{"formula": "Ti5VC6", "sg": "P-3m1", "xc": "DFT (PBEsol)", "electrical resistivity at 300 K [μΩ cm]": 36}
{"formula": "Y3PtZn2", "sg": "P-3m1", "xc": "DFT (PBEsol)", "electrical resistivity at 300 K [μΩ cm]": 46}
{"formula": "hcp lutetium", "case": "under biaxial strain of +2% in the (11-20) plane", "experiment": "unstrained Lu (P63/mmc): resistivity = 58.2 μΩ cm (polycrystal, 295 K, handbook value)", "xc": "DFT (PBEsol)", "electrical resistivity at 300 K [μΩ cm]": 42}
{"formula": "LaYPS", "sg": "R3m", "xc": "DFT (PBEsol)", "electrical resistivity at 300 K [μΩ cm]": 15}
{"formula": "GaYMgGe2", "sg": "P3m1", "xc": "DFT (PBEsol)", "electrical resistivity at 300 K [μΩ cm]": 42}
{"formula": "MoV", "sg": "P4/mmm", "case": "3/3 SL", "xc": "DFT (PBEsol)", "electrical resistivity at 300 K [μΩ cm]": 10}
{"formula": "NiCuSb", "sg": "P4/nmm", "xc": "DFT (PBEsol)", "electrical resistivity at 300 K [μΩ cm]": 13}
{"formula": "Cu2GaAl3", "sg": "P-4m2", "xc": "r2SCAN meta-GGA", "electrical resistivity at 300 K [μΩ cm]": 5}